DFT results

Task: estimate the r2SCAN+D4 result for Li2Ba2SbBi (space group P-6m2, hexagonal).
Answer: average volume per atom 32.5 Å³ per atom

Task: estimate the r2SCAN meta-GGA result for Ca6SnO8 (space group Fm-3m, cubic).
Answer: average volume per atom 14.4 Å³ per atom

Task: estimate the HISS result for Sc2InP (space group C2/m, monoclinic).
Answer: average volume per atom 21.8 Å³ per atom

Q: What does GGA-PBEsol give for HfPb2GeO8 (space group Cmm2)?
A: The average volume per atom is 12.4 Å³ per atom.

Q: What does SOGGA give for YTi3Al8 (space group R3m, rhombohedral)?
A: The average volume per atom is 16.7 Å³ per atom.

Q: What does GGA-PBEsol give for SiSn (space group P-6m2, hexagonal) (at 1 GPa)?
A: The average volume per atom is 26.4 Å³ per atom.

Task: estimate the SCAN+rVV10 result for Mg5InSi (space group P4/mmm).
Answer: average volume per atom 21.6 Å³ per atom

Q: What does MS0 give for NbRh3 (space group Pm-3m) (-3% biaxial strain in the (111) plane)?
A: The average volume per atom is 13.7 Å³ per atom.
In experiments on unstrained NbRh3 (Pm-3m), the volume is 14.34 Å³/atom (diffraction).

Q: What does HSE06 hybrid DFT give for Hf3Rh (space group Fm-3m, cubic)?
A: The average volume per atom is 19.1 Å³ per atom.

Task: estimate the vdW-DF-cx result for Cd3HgSe4 (space group Pm-3m).
Answer: average volume per atom 23.2 Å³ per atom

Q: What does HSE06 hybrid DFT give for TlInSe (space group P21/m, monoclinic)?
A: The average volume per atom is 31.5 Å³ per atom.

Task: estimate the optB86b-vdW result for CdY2Ag (space group P4/mmm, tetragonal) (-2.4% biaxial strain parallel to (001)).
Answer: average volume per atom 24.2 Å³ per atom